{"compound": "CdZn2Te3", "space_group": "P3m1", "method": "PBEsol", "Voigt–Reuss–Hill shear modulus [GPa]": 19.38, "polycrystalline Young's modulus (Hill) [GPa]": 51.01, "elastic tensor component C11 [GPa]": 75.13, "elastic tensor component C12 [GPa]": 31.87, "elastic tensor component C13 [GPa]": 29.23}
{"compound": "Ca2IrO4", "space_group": "Cmce", "system": "8 GPa", "method": "MACE-MPA-0 (machine-learned potential)", "cell volume per atom [Å3/atom]": 12.3, "experimental value": "Ca2IrO4 (P-62m) at ambient pressure: volume 11.70 Å³/atom (diffraction)"}
{"compound": "Pb2ZnGe2O7", "space_group": "P-42_1m", "system": "3 GPa", "method": "HSE06", "photon energy at which the absorption coefficient reaches 10 μm⁻¹ [eV]": 4.902, "reflectance at 589 nm [%]": 11.34, "index of refraction at 589 nm": 2.015, "589 nm extinction coefficient": 0.000, "index of refraction at 193 nm": 2.331, "193 nm extinction coefficient": 0.750}
{"compound": "In2SnS5", "space_group": "P1", "method": "PET-MAD-S 1.6 (machine-learned potential)", "formation energy from the elements [eV atom⁻¹]": -0.56}
{"compound": "Ca2Ni3As", "space_group": "R-3m", "system": "+3.6% shear strain between [0001] and [11-20]", "method": "PBEsol", "D(E) averaged from about 0.2 eV below to about 0.2 eV above E_F [states/eV per atom]": 0.550, "strain-induced change in total energy [meV per atom]": 2.242, "shear stress σ_s [GPa]": 1.272}
{"compound": "Hf2FeN", "space_group": "P6_3/mmc", "method": "HSE12s", "theoretical VBM–CBM gap [eV]": 0.00}
{"compound": "C14N2H6SeS", "space_group": "P1", "system": "6 GPa", "method": "LDA", "theoretical minimum direct band gap [eV]": 1.486}
{"compound": "FrRb2Ag3Sb2", "space_group": "R-3m", "method": "PET-MAD-S 1.6 (machine-learned potential)", "elastic tensor component C44 [GPa]": 12.16, "Poisson's ratio (Voigt–Reuss–Hill average)": 0.303, "aggregate compressional wave velocity V_P [km/s]": 2.342, "polycrystalline transverse sound velocity [km/s]": 1.245, "Θ_D (elastic) [K]": 125.9}
{"compound": "LiZrPt2", "space_group": "P4/mmm", "system": "on the lattice of LiNbPt2", "method": "HSE06", "D(E) averaged from about 0.2 eV below to about 0.2 eV above E_F [states/eV per atom]": 0.452}
{"compound": "FeCo5Au2N2", "space_group": "I4/mmm", "method": "LDA", "remark": "doubtful: it includes the strain energy of another functional's geometry", "formation energy from the elements [eV atom⁻¹]": -0.19}
{"compound": "Na2InBiCl6", "space_group": "R3", "method": "rSCAN", "hole effective mass (harmonic mean over directions) [m_e]": 1.843}
{"compound": "Au3Pd", "space_group": "I4/mmm", "method": "HSE06", "D(E) averaged from about 0.2 eV below to about 0.2 eV above E_F [states/eV per atom]": 0.253, "average Fermi velocity [10⁵ m/s]": 11.78, "Voigt–Reuss–Hill shear modulus [GPa]": 31.07, "polycrystalline Young's modulus (Hill) [GPa]": 87.27, "elastic tensor component C11 [GPa]": 177.9, "elastic tensor component C12 [GPa]": 132.2}
{"compound": "CaPdS2O", "space_group": "Cmcm", "system": "at the lattice parameters of SrPdS2O", "method": "rVV10", "D(E) averaged from about 0.2 eV below to about 0.2 eV above E_F [states/eV per atom]": 0.459}
{"compound": "Cd3Zn3S2Se4", "space_group": "Pm", "method": "PET-MAD-S 1.6 (machine-learned potential)", "bulk modulus B_0 [GPa]": 57}
{"compound": "Cd4Se2STe", "space_group": "I-42m", "method": "r2SCAN", "cell volume per atom [Å3/atom]": 29.5}
{"compound": "Mo2CoNiSi2", "space_group": "F-43m", "method": "PBEsol", "D(E) averaged from about 0.4 eV below to about 0.4 eV above E_F [states/eV per atom]": 1.178}